## PbO, sheet
GGA-PBE results
lowest zone-center optical phonon frequency (negative if imaginary): 78.48 1/cm

## greenockite (cadmium sulfide)
r²SCAN+D4 results
volume per atom: 25.1 Å3/atom
measured: volume = 25.12 Å³/atom (diffraction)